Simulation summary

Within r²SCAN, cubic AlNbTc$_2$ [#225] is found to have a K$_0$ of 230 GPa. trigonal Ag$_2$Cl$_4$Mn [#164] was studied in r2SCAN+U+rVV10, where its largest atomic magnetic moment equals 4.32 Bohr magnetons, its net magnetization equals 0.00 T and its magnetic energy difference ΔE = E$_{other}$ − E$_{FM}$ (lowest-energy other order) equals -1 meV per magnetic atom. Ba5TlGe2 [I4/mcm] was studied in r²SCAN, where its average volume per atom equals 40.8 Å3/atom. cubic F$_6$SnSr [#225] was studied in PBE0, where its formation enthalpy equals -3.23 eV/atom. Within PBE, Tm2AlO4Br [Cmcm] (remark: 4f moments left out) is found to have a magnetization M of 0.00 μB per atom. hexagonal B$_4$TiU [#191] was studied in r²SCAN (remark: the magnetic order is undecided), where its largest atomic magnetic moment equals 0.94 Bohr magnetons, its net magnetization equals 0.22 T, its spin polarization ratio at the Fermi energy (absolute value) equals 27 % and its magnetic energy difference ΔE = E$_{other}$ − E$_{FM}$ (lowest-energy other order) equals 3 meV per magnetic atom. Within r2SCAN+rVV10, AgIn3Sb2Te2 [Cm] is found to have a formation enthalpy of -0.23 eV/atom. Within r²SCAN, tetragonal NdRe$_2$Si$_2$ [#139] is found to have an average volume per atom of 17.7 Å3/atom. Within r²SCAN, cubic F$_6$FeZr is found to have an average volume per atom of 16.8 Å3/atom. Within r²SCAN, rhombohedral F$_6$SiZn [#148] is found to have an average volume per atom of 11.0 Å3/atom. La6PtI10 [P-1] was studied in r2SCAN+rVV10, where its theoretical density equals 5.38 g cm⁻³ and its cohesive energy (E$_{coh}$) equals 4.31 eV/atom. Within r²SCAN, orthorhombic Co$_5$FeLuP$_4$ [#38] is found to have a magnetization M of 0.26 μB per atom. Within r2SCAN+rVV10, orthorhombic Cu$_2$KSe$_4$V [#40] is found to have an average volume per atom of 23.9 Å3/atom. When Cu2KSe4V (Ama2) is measured, the volume is 24.37 Å³/atom (293 K, diffraction). Within r2SCAN+U, hexagonal FFeO [#187] is found to have a largest atomic magnetic moment of 3.84 Bohr magnetons, a net magnetization of 0.00 T and a magnetic energy difference ΔE = E$_{other}$ − E$_{FM}$ (lowest-energy other order) of -268.8 meV per magnetic atom. In experiments on FFeO (tetragonal, P42/mnm), the ordered moment is 4.8 μB (for Fe, neutron diffraction). orthorhombic IrRe [#51] (treated as non-magnetic) was studied in r²SCAN, where its theoretical density equals 21.98 g cm⁻³, its cohesive energy (E$_{coh}$) equals 7.65 eV/atom and its density of states at the Fermi energy equals 0.447 per eV per atom. Within r2SCAN+rVV10, spherocobaltite (CCoO$_3$) is found to have a formation enthalpy of -1.43 eV/atom. Measurements on it find a formation enthalpy of -716 kJ/mol (hexagonal). Within r²SCAN, rhombohedral FGdO is found to have an average volume per atom of 13.8 Å3/atom. Within HSE06, rhombohedral Be$_3$F$_3$O$_3$Sc [#146] is found to have a formation enthalpy of -3.24 eV/atom. monoclinic CaGaNi$_2$O$_6$ [#5] was studied in HSE06, where its theoretical electronic band gap equals 2.19 eV. Within r²SCAN, tetragonal F$_{13}$KSb$_4$ [#82] is found to have a theoretical density of 4.42 g cm⁻³, an energy above the lowest-energy combination of other phases of -11 meV per atom and a cohesive energy (E$_{coh}$) of 3.83 eV/atom. When F13KSb4 (I-4) is measured, the density is 4.32 g/cm³ (measured density). Cu3Ru4O12 [Cmmm] was studied in r²SCAN, where its magnetization M equals 0.00 μB per atom. monoclinic Li$_3$O$_4$Ru [#13] was studied in r²SCAN, where its average volume per atom equals 8.9 Å3/atom. As measured, it has a volume of 8.96 Å³/atom (293 K, diffraction). Within PBE force theorem, hexagonal Co$_3$Ni [#194] (transition: Curie) is found to have a Curie–Weiss temperature from the magnetic force theorem of 1676 K, a force-theorem magnon bandwidth of 624 meV and a spin-wave stiffness D from the magnetic force theorem of 790 meV Å². Within r2SCAN+U, monoclinic FeNaO$_6$Tl$_2$ [#14] is found to have an average volume per atom of 11.9 Å3/atom. orthorhombic ClH was studied in diffusion Monte Carlo on cohesion (with LDA's fixed nodes, against r2SCAN+rVV10), where its ΔE$_{coh}$ (DMC − DFT) equals -0.03 eV/atom. Within PBE, Eu3O2(OH)2 [R-3m] is found to have a magnetization M of 2.33 μB per atom. Within r²SCAN, TiO2 [P-3m1] is found to have a formation enthalpy of -3.21 eV/atom. Experimentally, TiO2 (rutile, P42/mnm) has a formation enthalpy of -945 kJ/mol, or -3.26 eV/atom (298 K). orthorhombic PdPt$_3$Se$_4$ [#65] was studied in r2SCAN+rVV10, where its shear modulus equals 21 GPa and its Young modulus equals 58 GPa. Within r²SCAN, tetragonal N$_2$Sr$_2$Zn [#139] is found to have a theoretical smallest direct gap of 1.14 eV. Within PBE, tetragonal B$_2$BeO$_4$ [#82] is found to have a magnetization M of 0.00 μB per atom. Within PBE, rhombohedral ClO$_3$Rb [#160] is found to have an average volume per atom of 20.1 Å3/atom. In experiments on it, the volume is 17.51 Å³/atom (diffraction). Within r2SCAN+D4, rhombohedral BiI$_3$Li$_4$Se$_2$ [#166] is found to have a formation enthalpy of -1.15 eV/atom.